We ran rev-vdW-DF2 on NaCl-type CeS and found that its elastic constant C33 is 243 GPa, its elastic constant C44 is 28.8 GPa and its elastic constant C66 is 28.8 GPa.
When orthorhombic YCu2 (space group Imma) is calculated with BLYP, the elastic constant C33 is 89.8 GPa, the elastic constant C44 is 19.0 GPa and the elastic constant C66 is 14.8 GPa.
We ran DFT-LDA on MnAl2O4 spinel and found that its elastic constant C33 is 295 GPa, its elastic constant C44 is 87.2 GPa and its elastic constant C66 is 87.2 GPa. When it is measured, the C44 is 124.9 GPa (single crystal, Brillouin scattering).
When hübnerite (MnWO4) is calculated with AM05, the elastic constant C33 is 268 GPa, the elastic constant C44 is 66.9 GPa and the elastic constant C66 is 40.0 GPa.
When hcp Cd is calculated with r2SCAN meta-GGA, the elastic constant C33 is 42.0 GPa, the elastic constant C44 is 16.1 GPa and the elastic constant C66 is 38.7 GPa. Experimentally, it has a C33 of 51.4 GPa (hcp, single crystal), a C44 of 18.5 GPa (hexagonal, single crystal, 293 K, ultrasonic) and a C66 of 37.74 GPa (single crystal, 300 K).
When rocksalt LaTe (space group Fm-3m) is calculated with revPBE, the elastic constant C33 is 129 GPa, the elastic constant C44 is 8.4 GPa and the elastic constant C66 is 8.4 GPa.
When α-PbAlO(BO3) is calculated with LAK, the elastic constant C33 is 161 GPa, the elastic constant C44 is 91.6 GPa and the elastic constant C66 is 58.6 GPa.
When delta-HfN is calculated with PBE0, the elastic constant C33 is 626 GPa, the elastic constant C44 is 129 GPa and the elastic constant C66 is 129 GPa. As measured, HfN (Fm-3m) has a C44 of 150 GPa (295 K, neutron scattering).